With GGA-PBEsol, we obtain for a neutral Si vacancy in Ca2Ir3Si (space group R-3m) (24-atom cell, from the pure elements) an E_f of 3.6 eV.
Calculations on the (10-10) surface of In3PAs2 (space group P-3m1) (10.2 Å film) with MS-B86bl yield a calculated band gap of 0.0 eV. In the lab, bulk In3PAs2 (alloy, F-43m) shows a band gap of 0.7 eV (0 K, transmission edge and photoluminescence).
With r²SCAN, we obtain for monoclinic ordered SnS1.5Se0.25Te0.25 (space group Cm) a calculated largest energy gap near the Fermi level of 0.532 eV and a calculated E_LUMO − E_HOMO of 0.532 eV.
Calculations on the neutral v_Ge defect (next to 1 Ge and 4 Ru) in tetragonal Ca2Ru3CoGe4 (calcium ruthenium cobalt germanide) (space group P-4m2) (simulation box of 30 atoms) with GGA-PBEsol (remark: doubtful: the average over energy may be far from the value at the Fermi level itself, and can even change the other way) yield a density of states N(E) averaged over approximately EF ± 0.4 eV of 0.605 states/eV per atom.
Calculations on the Sb_Ag defect in 2H-Ag (x_Sb = 2.08%) with HSE yield a density of states N(E) averaged over approximately EF ± 0.4 eV of 0.234 states/eV per atom.
With GGA-PBEsol, we obtain for orthorhombic MoTiHfC2N (space group Imm2) a calculated band gap of 0.0 eV.
With MACE-MPA-0 (machine-learned potential), we obtain for the neutral v_Zr defect (next to 4 Cu and 3 P) in orthorhombic Zr2CuP (zirconium copper phosphide) (space group Amm2) (pure-element reservoirs, 28-atom supercell) an E_f of 2.8 eV.
With r²SCAN+rVV10, we obtain for the (001) surface plane of monoclinic Ag-Cu compound Ag4Cu (space group C2/c) (t_film = 6.9 Å) a density of states N(E) averaged over approximately EF ± 0.2 eV of 0.310 states/eV per atom.
Calculations on the Cu_Ga defect in orthorhombic Mg-Zn-Ga compound Mg2Zn3Ga4 (space group Fmmm) (1 out of 16) with r²SCAN+SOC (remark: doubtful: it includes the strain energy of another functional's geometry) yield a ΔE_sub of -0.2 eV.
With SevenNet-l3i5 (machine-learned potential), we obtain for rhombohedral Ti-Cu-Ni compound TiCuNi4 (space group R3m) a transverse acoustic velocity vT in polycrystalline form of 3.073 km/s and a ΘD (elastic) of 449.0 K.
With rev-vdW-DF2, we obtain for a neutral Au-on-Sb antisite (10-fold site) in Au7Sb3 (space group P-1) (30-atom cell, Au-rich) (remark: doubtful: it includes the strain energy of another functional's geometry) an E_f of -0.2 eV.
Calculations on the (11-20) surface plane of rhombohedral SrTiO3 (strontium titanium oxide) (space group R-3) (t_film = 5.4 Å) with r²SCAN+D3(BJ)-ATM+SOC yield an ionization potential (IP) of 5.9 eV. When SrTiO3 (cubic perovskite, Pm-3m) is measured, the ionisation energy is 7.5 eV ((001) face, photoelectron spectroscopy).
With MACE-MPA-0 (machine-learned potential), we obtain for the (100) surface plane of tetragonal ZnLiPO4 (space group I-4) (t_film = 11.8 Å) an E_surf of 0.6 J m⁻².
With LDA, we obtain for the Pb_Al defect (13-fold site) in hexagonal Mn3Al9Si (manganese aluminum silicide) (space group P63/mmc) (1 out of 18) (remark: doubtful: the moment doesn't fit the electron count, so bands are partly filled on this k-mesh) a total spin moment per cell of 6.249 Bohr magnetons and a max. atomic spin moment ms of 1.171 Bohr magnetons.
With BEEF-vdW, we obtain for the neutral v_Ni defect (site 2 of 3) in rhombohedral Sr-La-Ni compound SrLa2Ni9 (space group R-3m) (simulation box of 36 atoms) (remark: doubtful) a total spin moment per cell of 0.078 Bohr magnetons.
Calculations on the (010) surface plane of monoclinic SnCdAsSb (space group Cc) (t_film = 4.5 Å) with HSEsol yield an ionization potential (IP) of 5.5 eV.
With r²SCAN+rVV10, we obtain for the (010) surface of La2CoAg (space group P21/m) (4.5 Å film) an E_surf of 0.9 J m⁻².
With HSE06+D3, we obtain for an isolated sheet of triclinic PdSe6I2 (space group P-1) (1L) an EA of 4.1 eV.
Calculations on the (010) surface plane of monoclinic CaKBrI2 (space group P21/m) (t_film = 9.1 Å) with HSE03 (remark: doubtful: it includes the strain energy of another functional's geometry) yield an E_surf of 0.2 J m⁻².
Calculations on the neutral Ca_Ru defect in tetragonal CaRu2C2 (calcium ruthenium carbide) (space group I4/mmm) (simulation box of 25 atoms) with HSE yield a density of states N(E) averaged over approximately EF ± 0.4 eV of 0.239 states/eV per atom.
Calculations on tetragonal ZrRu2Si2 (zirconium ruthenium silicide) (space group I4/mmm) with r²SCAN yield a density of states N(E) averaged over approximately EF ± 0.4 eV of 0.395 states/eV per atom.
With r²SCAN, we obtain for the neutral Ba_i defect in rhombohedral Ba2Pt6AlP (barium platinum aluminum phosphide) (space group R-3m) (simulation box of 30 atoms) a maximum change in position of a host atom of 1.024 Å.
With GGA-PBEsol, we obtain for Co substituting for Pd in PdTeI (space group P42/mmc) (1 in 8) a density of states N(E) averaged over approximately EF ± 0.4 eV of 0.346 states/eV per atom.
With r²SCAN, we obtain for the neutral Y_Al defect in monoclinic Y-Zn-Al compound Y3Zn9Al2 (space group C2/m) (simulation box of 28 atoms) a density of states N(E) averaged over approximately EF ± 0.4 eV of 0.429 states/eV per atom.
Calculations on the Cl_Te defect (3-fold site) in monoclinic AsTe2 (space group C2/m) (1 out of 24) with optPBE-vdW yield a ΔE_sub of -1.1 eV.
With r²SCAN, we obtain for monoclinic Ti-In-Bi compound Ti5InBi2 (space group C2/c) a density of states N(E) averaged over approximately EF ± 0.4 eV of 0.911 states/eV per atom.
With BEEF-vdW, we obtain for the In_Sb defect in cubic Yb4Rh7Sb6 (ytterbium rhodium antimonide) (space group Im-3m) (1 out of 24) a density of states N(E) averaged over approximately EF ± 0.4 eV of 0.418 states/eV per atom.
With r²SCAN, we obtain for the (001) surface plane of monoclinic Cr-Pd-Au compound CrPd3Au (space group C2/c) (t_film = 4.5 Å) (remark: not the ground state) a total magnetic moment per atom of 0.8 μ_B/atom.
With GGA-PBEsol, we obtain for monoclinic CuAuSeS3 (space group P21/m) an orientationally averaged effective hole mass (harmonic average) of 0.931 m_e, a Voigt–Reuss–Hill shear modulus of 27.37 GPa, a Hill Young's modulus EH of 68.33 GPa, a Poisson's ratio νH in the Hill approximation of 0.248 and a longitudinal acoustic velocity (polycrystalline average) of 3.631 km/s.
With GGA-PBEsol, we obtain for the neutral v_Si defect in tetragonal Sc4SiSe3 (space group I4/mmm) (pure-element reservoirs, 32-atom supercell) an E_f of 2.3 eV.
With r²SCAN, we obtain for the (001) surface plane of orthorhombic VPbO3Cl (space group Pnma) (t_film = 10.7 Å) an EA of 5.4 eV.
With HSE06+D3(BJ), we obtain for an isolated sheet of orthorhombic ordered InSe0.5S0.5 (space group Imm2) (2-layer) a me* of 0.20 m_e.